Calculated properties

Experiment gives InTe (P63/mmc) a band gap of 2.1 eV (film, 1 layer, scanning tunnelling spectroscopy). We ran HSE06 on a nanosheet of InTe (P63/mmc) (1-layer slab) and found that its calculated band gap E_g is 2.27 eV.
When PdAu2 (001) (I4/mmm) (12.1 Å thin film) is calculated with PBE, the calculated band gap E_g is 0.00 eV.
Measurements on ZnTe (F-43m) find a band gap of 2.3 eV (300 K). We ran HSE06 on ZnTe and found that its calculated band gap E_g is 2.31 eV.
Measurements on GeSe (Pnma) find a band gap of 1.26 eV (nanostructure, 4 layers, diffuse reflectance). When a nanosheet of α-GeSe (Pnma) (3 ML) is calculated with HSE06, the calculated band gap E_g is 1.36 eV.
We ran HSEsol on HgCd2S2Se (11-20) (P3m1) (6.3 Å thin film) and found that its calculated band gap E_g is 2.23 eV.
Experiment gives Si0.5Ge0.5 (alloy, amorphous) an optical gap of 1.45 eV (film, hydrogenated a-Si,Ge:H, about 50 at.% Ge, glow discharge, Tauc plot). We ran PBE on the (11-20) surface of SiGe (P3m1) (4.0 Å film, hydrogen-capped) and found that its calculated band gap E_g is 2.13 eV.
When the (11-20) surface of Ga2AlSbAs2 (P3m1) (8.2 Å film) is calculated with HSE06, the calculated band gap E_g is 1.39 eV.
We ran PBE on the (100) surface of LaTi2TaO8 (I-4m2) (3.5 Å film) and found that its calculated band gap E_g is 2.81 eV.
When the (010) surface of Ge2SiN4 (P21/m) (6.0 Å film) is calculated with PBEsol, the calculated band gap E_g is 1.45 eV.
We ran r2SCAN on La2Zn6PbSi3 (P-6m2) and found that its calculated band gap E_g is 0.00 eV.
We ran RPBE on MgZnSe2 (11-20) (R3m) (6.1 Å thin film) and found that its calculated band gap E_g is 2.42 eV.
We ran HSEsol on a thin film exposing the (0001) face of ScCd3 (slab thickness of about 10 Å) and found that its calculated band gap E_g is 0.00 eV.
When V2MnFe (110) (P4/mmm) (8.0 Å thin film) is calculated with optB88-vdW (remark: doubtful), the calculated band gap E_g is 0.00 eV.
Experimentally, bulk ZnGeN2 (Pna21) has a band gap of 3.3 eV (approximate value). We ran HSE06@PBE on the (100) surface of orthorhombic ZnGeN2 (Pna21) (5.4 Å film) and found that its calculated band gap E_g is 2.75 eV.
We ran PBE+D3 on wurtzite SnC and found that its calculated band gap E_g is 1.02 eV.
As measured, TiFe (CsCl type, Pm-3m) has a band gap of 0 eV (a metal, no gap). When TiFe (R-3m) is calculated with LDA, the calculated band gap E_g is 0.00 eV.